YbSn3 (space group Pm-3m) by isotropic Eliashberg theory in PBEsol → superconducting critical temperature Tc from the isotropic Eliashberg equations 0.0 K
Na4SnSe4 (space group P-421c) by r2SCAN+rVV10 → calculated E_gap 2.0 eV [measured: Na4SnSe4 (tetragonal): band gap 2.17 eV (single crystal)]
NaCaTaS4 (space group Pnma) by r2SCAN+rVV10 → ΔEf -1.6 eV/atom
Mg3CuAl3Si2 (space group P-62m) by PBEsol, at 300 K with vibrations → vibrationally corrected PBEsol equilibrium volume at 300 K 17.06 A^3/atom
Na2SnSeCl2 (space group P4/nmm) by r2SCAN+rVV10 → calculated density 3.53 g cm⁻³, cohesive energy Ec 3.37 eV/atom
La3Ir4Ge16 (space group I4/mmm) by r²SCAN → calculated density 8.46 g cm⁻³, cohesive energy Ec 4.89 eV/atom, DOS at EF 0.342 per eV per atom
CaSn2Sb2Te (space group P4/nmm) by r²SCAN → total magnetic moment per atom 0.0 μB per atom
SrSnGeSe3S (space group Cc) by r2SCAN+rVV10 → average volume per atom 27 A^3/atom
PdPtI8 (space group Cmmm) by HSE06 with spin-orbit coupling → HSE06 band gap including spin–orbit coupling 0.00 eV, E_inv (HSE06, negative for inverted bands) 0.09 eV, topological energy gap from the HSE06 hybrid functional 0.00 eV
Ca4LaN3 (space group R-3m) by GGA-PBEsol → 300 K nanowire resistivity for a square cross section 8 nm on a side 32.0 μΩ cm
SrPdSi (space group P213) by anisotropic Eliashberg theory in PBEsol → superconducting transition temperature from anisotropic Eliashberg theory 0.0 K
NaHCl2 (space group Pnnm) by r²SCAN → total magnetic moment per atom 0.0 μB per atom
ScZrP (space group Pnma), wavelength: 633, thickness: 10 by GGA-PBEsol → yellowness (b*) 4, chroma C* 5, solar-weighted absorptance of a planar surface 46 %, visible light transmission (VLT) at 10 nm film thickness 30 %, width of the spectral range with hyperbolic behavior 0.00 eV, variation of reflectance R with polarisation at 633 nm 4 points
Li3H2 (space group R-3m) by r²SCAN → intrinsic resistivity at 300 K 15 μΩ cm
Tl2GeSe2 (space group R-3m) by r2SCAN+rVV10 → total magnetic moment per atom 0.0 μB per atom
KGaF3 (space group P-31m) by r²SCAN → highest zone-centre vibrational wavenumber excluding the longitudinal-optical (LO) shift 602 cm⁻¹, dominant Raman peak position (120–400 cm⁻¹ window) 296 cm⁻¹, absolute Raman efficiency of the dominant line in the 120–400 cm⁻¹ window 26.1 10⁻⁹ per cm and steradian, total Raman efficiency S_tot in the 120–400 cm⁻¹ window without LO lines 70.1 10⁻⁹ per cm and steradian, integrated intensity of the strongest Raman peak between 120 and 400 cm⁻¹ relative to the whole spectrum 26 %
InF (space group Pbcm) by r²SCAN → total magnetic moment per atom 0.0 μB per atom
Ru5B7 (space group P-6m2) by r²SCAN → calculated density 8.49 g cm⁻³, signed distance to the hull of all other phases (positive above) -2 meV atom⁻¹, cohesive energy Ec 6.59 eV/atom, DOS at EF 0.21 per eV per atom
MnP-type IrSi by r²SCAN → ΔEf -0.7 eV/atom [measured: formation enthalpy -129 kJ/mol]
NaPtH3 (space group Pm-3m) by GGA-PBEsol → electrical resistivity due to phonon scattering at 300 K along the least resistive direction 1.38 μΩ cm, resistivity anisotropy ρ_max/ρ_min 1.00, Ziman resistivity ρe-ph at T = 77 K 0.05 μΩ cm, phonon-limited TCR at 300 K 0.90 % per K, Drude relaxation time at 300 K 59.9 fs, plasma frequency (PBEsol) 7.69 eV
S2I2 (space group C2) by r2SCAN, of the electrons alone, at long wavelengths → real part of the refractive index 2.344, birefringence 0.859
Ca2Ni3O8 (space group C2/m), temperature: 300 by Boltzmann equation in PET-MAD, on a structure that the potential relaxed and DFT didn't → orientationally averaged κph at T = 300 K from the BTE with MLIP force constants 15.18 W/m-K, κL along the highest-κL direction (BTE, MLIP, 300 K) 18.05 W/m-K, phonon thermal conductivity κph in the direction where it is lowest, from the Boltzmann equation with an ML potential at 300 K 11.36 W/m-K, ratio of maximum to minimum directional lattice thermal conductivity at 300 K from the Boltzmann transport equation with a machine learning interatomic potential 1.59, average lattice thermal conductivity without isotope scattering at 300 K from the Boltzmann transport equation with a machine-learned interatomic potential 15.46 W/m-K, mean ratio of phonon linewidth to phonon frequency at 300 K from the Boltzmann equation with MLIP force constants 0.8 %
Li5BiO5 (space group C2/m) by r²SCAN → average volume per atom 11 A^3/atom [measured: Li5BiO5 (Cm): volume 10.52 Å³/atom (diffraction)]
CoAlV2O8 (space group Cm) by r²SCAN → calculated density 4.13 g cm⁻³, signed distance to the hull of all other phases (positive above) 12 meV atom⁻¹, cohesive energy Ec 5.78 eV/atom